[DFT-PBEsol] Zn3Pb3SSe5 [P3m1, no. 156]: calculated minimum direct band gap = 0.744 eV
[B3LYP] VY2PO8 [I-4m2, no. 119], ε_biax = -2% in the (001) plane: calculated minimum direct band gap = 4.864 eV
[DFT-HSE06] H2ZrMoO6 [R-3, no. 148]: calculated band-gap energy = 2.63 eV
[PET-OMAD-S (machine-learned potential)] intermetallic ZnCd2 [I4/mcm, no. 140]: arithmetic mean of the Voigt and Reuss shear moduli = 9.77 GPa, E_Hill = 27.90 GPa, elastic constant C11 = 77.54 GPa, elastic constant C12 = 64.30 GPa, elastic constant C13 = 45.06 GPa, elastic constant C33 = 118.7 GPa
[PET-OMat-S (machine-learned potential)] Ba2ZrTiO6 (barium zirconium titanium oxide) [P4/mmm, no. 123], ε_biax = +0.75% in the (001) plane: volume = 14.3 A^3/atom
[PBE+D3(BJ)] CuAlI4 (copper aluminum iodide), ultrathin sheet, -0.5% in-plane biaxial strain: effective mass of electrons = 0.60 m_0
[PET-OMat-S (machine-learned potential)] W2VN3 (tungsten vanadium nitride) [P-6, no. 174] (remark: without LO-TO splitting): highest phonon wavenumber at q = 0 (without LO–TO splitting) = 676 cm⁻¹
[DFT-r2SCAN] GaBP2 [P-4m2]: theoretical density = 3.781 g/cm³, average distance from each atom to its closest neighbor = 2.113 Å, unit cell dimension a = 3.488 Å, unit-cell parameter c = 5.144 Å, Ga-site bond length averaged over the 4 nearest neighbours = 2.292 Å
[DFT-PBEsol] VCr2N3 (vanadium chromium nitride) [P-6m2, no. 187]: average DOS within approximately ±0.2 eV of the Fermi level = 0.646 states/eV per atom
[DFT-PBE] CuAu-ordered Ga0.5Al0.5N: lowest zone-centre optic mode frequency (negative when imaginary) = 249.9 cm⁻¹, mean electronic dielectric constant ε_∞ = 5.226, zero-frequency electronic refractive index (directional average) = 2.286, signed birefringence (n_ε − n_ω) = -0.007 [measured: Ga0.5Al0.5N (alloy, P63mc): electronic permittivity = 4.4 (film, in the basal plane, infrared ellipsometry)]
[GW (G0W0@PBE)] TiO2 (titanium oxide) [P42/nmc, no. 137], using the HfO2 cell parameters: calculated band-gap energy = 2.90 eV [measured: TiO2 (TiO2(B)): band gap = 3.0 eV (n-type)]
[PET-OMAD-S (machine-learned potential)] Rb2Se [P63/mmc], at 0.5 GPa: lowest zone-centre optic mode frequency (negative when imaginary) = 48.44 cm⁻¹